First-principles data

* orthorhombic Ba<sub>4</sub>Pd<sub>4</sub>Te<sub>3</sub>Se (Imm2, orthorhombic), +2% equibiaxial strain in (010): HSE06 calculated lowest direct band-gap energy E<sub>dir</sub> 0.565 eV, ΔE vs. the undeformed cell 9.317 meV atom⁻¹, avg. in-plane stress (+ = tension) 2.533 GPa
* SrHe2TiF6 (Fm-3m): r2SCAN+D3(BJ) (remark: doubtful) hole conductivity effective mass (directional harmonic mean) 6.339 m_0
* triclinic Cu<sub>2</sub>Hg<sub>2</sub>In<sub>2</sub>TeS<sub>5</sub> (P1, triclinic): PBEsol ΔE<sub>f</sub> -0.36 eV/atom
* rhombohedral Mg<sub>2</sub>Cd<sub>3</sub>S<sub>5</sub> (R-3m, rhombohedral): r2SCAN mass per unit volume 4.711 g/cm³, average distance from each atom to its closest neighbor 2.669 Å, a-axis length 3.786 Å, unit-cell parameter c 46.53 Å, mean bond length between the Cd site and its 6 nearest neighbours 2.711 Å
* Cs3PS3 (R3m): PBEsol lowest ω<sub>opt</sub>(Γ) (< 0 if imaginary) 42.48 cm⁻¹
* T′-La<sub>2</sub>PdO<sub>4</sub>: vdW-DF2 volume per atom 16.3 A^3/atom [lab value: volume 14.82 Å³/atom (diffraction)]
* 2H-tungsten(IV) selenide: PET-OMat-S+D3(BJ) (machine-learned potential) orientation-averaged phonon thermal conductivity at 300 K 34.48 W/m-K, phonon thermal conductivity κ<sub>ph</sub> in the plane normal to c at 300 K 50.42 W/m-K, lattice contribution to the c-axis thermal conductivity at 300 K 2.616 W/m-K, direction-averaged lattice contribution to the thermal conductivity at 300 K with every element isotopically pure 37.64 W/m-K [lab value: thermal conductivity 2.2 W/(m K) (along c, 295 K, time-domain thermoreflectance), thermal conductivity 40 W/(m K) (in the basal plane, 295 K, time-domain thermoreflectance), thermal conductivity 2 W/(m K) (along c, bulk)]
* PtNi2Al3 (P4/mmm): r2SCAN ab-plane electron-phonon resistivity at 300 K 9.876 μΩ·cm, phonon-limited resistivity along the c axis at 300 K 12.50 μΩ·cm, λ<sub>ep</sub> 0.515, electron mean free path at 300 K 12.78 nm
* tetragonal RuIrAu<sub>2</sub> (I-4m2, tetragonal): r2SCAN density of states N(E) averaged over approximately E<sub>F</sub> ± 0.2 eV 1.147 states/eV per atom, average Fermi velocity 2.777 10⁵ m/s
* tetragonal CsGaTe<sub>2</sub> (P4<sub>2</sub>/m, tetragonal): PBEsol volume per atom 51.7 A^3/atom [lab value: CsGaTe2 (C2/c): volume 38.40 Å³/atom (diffraction)]
* hexagonal Sc<sub>2</sub>GeTe (P6<sub>3</sub>/mmc, hexagonal), uniaxial strain ∥ [11-20]: +1.2%: PBEsol (remark: without LO-TO splitting) ω<sub>max</sub>(Γ) 262 cm⁻¹
* trigonal TiSn<sub>3</sub>S<sub>6</sub>Te<sub>2</sub> (P3m1, trigonal), uniaxial strain ∥ [11-20]: -4.5%: rVV10 density of states N(E) averaged over approximately E<sub>F</sub> ± 0.4 eV 0.348 states/eV per atom, ΔE vs. the undeformed cell 10.18 meV atom⁻¹, uniaxial stress (tension positive) -3.006 GPa
* tetragonal LaPd<sub>3</sub>Si (P4mm, tetragonal): r2SCAN intrinsic resistivity at 300 K 36.5 μΩ·cm
* trigonal In<sub>2</sub>AlPSb<sub>2</sub> (P3m1, trigonal): PET-OMat-S (machine-learned potential) elastic tensor component C<sub>44</sub> 20.36 GPa, ν<sub>VRH</sub> 0.279, calculated Vickers hardness (empirical relation) 3.510 GPa, speed of sound (longitudinal, polycrystalline) 3.993 km/s, transverse acoustic velocity v<sub>T</sub> in polycrystalline form 2.209 km/s, Debye temperature (elastic) 233.6 K
* Au2AgGa (I4/mmm): WC (remark: without LO-TO splitting) ω<sub>max</sub>(Γ) 173 cm⁻¹
* Ni2SiO4 (Fd-3m), +3% biaxial strain in the (111) plane: LDA+U net magnetization 0.57 μ_B/atom
* trigonal MgCd<sub>2</sub>S<sub>2</sub>Te (P3m1, trigonal), +4.5% equibiaxial strain in (0001): DSH calculated lowest direct band-gap energy E<sub>dir</sub> 1.720 eV
* tetragonal KAuSe<sub>2</sub> (P4/mbm, tetragonal), -3% equibiaxial strain in (100): r2SCAN+D3(BJ) lowest ω<sub>opt</sub>(Γ) (< 0 if imaginary) 26.06 cm⁻¹
* Ba3SnS4 (Pmm2), at 8 GPa: r2SCAN+SOC volume per atom 26.2 A^3/atom
* trigonal InAl<sub>2</sub>N<sub>3</sub> (P3m1, trigonal), 3 GPa: PBEsol calculated band gap 1.18 eV
* monoclinic Mg<sub>2</sub>CdO<sub>3</sub> (C2/c, monoclinic): optB86b-vdW (remark: doubtful: it includes the strain energy of another functional's geometry) ΔE<sub>f</sub> -2.31 eV/atom
* orthorhombic Ta<sub>2</sub>TiMoP<sub>4</sub> (Pmm2, orthorhombic): r2SCAN (remark: doubtful) intrinsic resistivity at 300 K 39.3 μΩ·cm
* rhombohedral Y<sub>3</sub>AlSb<sub>4</sub> (R3m, rhombohedral): r2SCAN mass per unit volume 4.212 g/cm³, average distance from each atom to its closest neighbor 2.874 Å, a-axis length 4.682 Å, unit-cell parameter c 48.64 Å, mean first-shell distance at the Sb site 2.923 Å
* BN (F-43m), +2% uniaxial strain along [001], other dimensions held: PBEsol ΔE vs. the undeformed cell 5.519 meV atom⁻¹, uniaxial stress (tension positive) 15.51 GPa
* orthorhombic K<sub>2</sub>PdSe<sub>2</sub> (Cmc2<sub>1</sub>, orthorhombic): HSE06 (remark: doubtful) hole conductivity effective mass (directional harmonic mean) 1.923 m_0
* YScN2 (Pmmn), +1.5% biaxial strain in the (001) plane: r2SCAN volume per atom 13.4 A^3/atom
* tetragonal MgCdSc<sub>8</sub>Zr<sub>2</sub> (I4/mmm, tetragonal), +1.6% equibiaxial strain in (110): SCAN+rVV10 calculated band gap 0.00 eV
* HfZrSnSe6 (P312): LDA (remark: doubtful: it includes the strain energy of another functional's geometry) ΔE<sub>f</sub> -0.93 eV/atom
* YAl2Ga2N5 (R3m): r2SCAN static relative permittivity 12.6
* Ta2P3 (P-6m2), on the lattice of Mo2P3: LAK density of states N(E) averaged over approximately E<sub>F</sub> ± 0.2 eV 0.577 states/eV per atom
* cubic IrGe<sub>2</sub> (Fm-3m, cubic): PBEsol density of states N(E) averaged over approximately E<sub>F</sub> ± 0.2 eV 0.407 states/eV per atom, average Fermi velocity 7.232 10⁵ m/s, G<sub>VRH</sub> 25.62 GPa, E<sub>Hill</sub> 72.90 GPa, elastic tensor component C<sub>11</sub> 186.8 GPa, elastic tensor component C<sub>12</sub> 142.3 GPa
* orthorhombic Bi<sub>2</sub>Te<sub>2</sub>Se (Immm, orthorhombic): HSE06 calculated band gap 0.49 eV [lab value: Bi2Te2Se (R-3m): band gap 0.3 eV]